Simulation summary

At the GFN1-xTB (tight binding) level, W2S3Se in P3m1 shows a cell volume per atom of 17.4 Å³/atom.
According to rev-vdW-DF2, MoSTe3W in No. 44 has a distance from tungsten to the furthest atom in its first coordination sphere of 2.733 Å.
At the PBE level, Co4Mn3P4W in No. 6 shows a ΔEf of -0.60 eV/atom.
According to PET-OMAD-S (machine-learned potential), Pt2S7SeSn2 in No. 8 has a cell volume per atom of 22.2 Å³/atom.
According to PBEsol, CdS4Zn3 in No. 6 (biaxially strained by -1.6% in the (100) plane) has an ε(0) of 8.9.
At the HSE06@PBE level, Ga3AlP4 in Cm (+3% biaxial strain in the (001) plane) shows a calculated minimum direct energy gap of 1.825 eV.
Experimentally, RhTi (P4/mmm) has a volume of 14.60 Å³/atom (diffraction). At the LAK level, B2 RhTi shows a cell volume per atom of 15.4 Å³/atom.
According to r2SCAN, HfSnSe4 in P2/m has a DOS at EF of 0.162 states/eV per atom.
At the HSE06@PBE level, GeS2Sn in No. 99 shows a calculated minimum direct energy gap of 0.833 eV.
Experiment gives BaMnSb2 (I4/mmm) an ordered moment of 3.95 μB (for Mn, at 4 K, by neutron diffraction, on a single crystal). According to PBEsol, BaMnSb2 in No. 139 (remark: not the ground state) has a density of electronic states g(E) within roughly 0.2 eV on either side of the Fermi level of 0.809 states/eV per atom, a spin polarization around the Fermi energy of -21.11 % and a maximum site-projected spin moment of 3.792 μB.
At the PBE+D3(BJ) level, AsCl2Fe4P in No. 99 (ferromagnetically ordered) shows a cell volume per atom of 17.0 Å³/atom.
According to LDA, SnC in P-6m2 has a density of electronic states g(E) within roughly 0.2 eV on either side of the Fermi level of 0.453 states/eV per atom, an average band velocity magnitude at EF of 8.344 10⁵ m/s and an energy per atom referenced to the Imm2 structure of 566.8 meV atom⁻¹.
According to PBE, rock-salt TiN in Fm-3m (+4.5% shear strain between [001] and [110]) has a lowest zone-center optical phonon frequency (negative if imaginary) of 496.8 1/cm.
According to PBE0, Ge3Si in No. 186 (shear strain of +3% between the [0001] and [1-100] directions) has a calculated minimum direct energy gap of 1.448 eV.
At the r²SCAN+rVV10 level, MoS2Te2W in No. 187 shows a K0 of 50 GPa.
At the MACE-MPA-0 (machine-learned potential) level, Hf2O9Pb3Zr in No. 6 shows a ΔEf of -2.68 eV/atom.
According to PBEsol, AlAsGa2Li2 in No. 156 (biaxially strained by +1.5% in the (10-10) plane) has a cell volume per atom of 18.2 Å³/atom.
According to SevenNet-0 (machine-learned potential), AlCoNbRu in No. 99 (biaxially strained by -2.4% in the (001) plane) (remark: doubtful: it relaxed to a cell whose proportions differ from the given one's by over 8%) has a cell volume per atom of 13.7 Å³/atom.
According to r2SCAN, rhombohedral double perovskite Ba2BiO6Ta (biaxially strained by -1.6% in the (0001) plane) has a cell volume per atom of 15.5 Å³/atom.
At the PW91 level, Si4TaTi in No. 22 shows a cell volume per atom of 14.5 Å³/atom.
In experiments on ZrO2 (monoclinic, P21/c), the highest zone-centre phonon is 753 cm⁻¹ (powder, Raman spectroscopy). According to PET-OMat-S (machine-learned potential), rutile-type ZrO2 in P42/mnm (remark: without LO-TO splitting) has a highest optical phonon frequency at Γ of 745 1/cm.
At the GFN1-xTB (tight binding) level, Al4AsP2Sb in No. 25 shows a cell volume per atom of 22.2 Å³/atom.
At the PBE level, Mg4Ni6P6Rh in No. 229 shows a unit-cell edge length a of 7.640 Å.
According to PBEsol, BC8 germanium has a density of electronic states g(E) within roughly 0.2 eV on either side of the Fermi level of 0.195 states/eV per atom.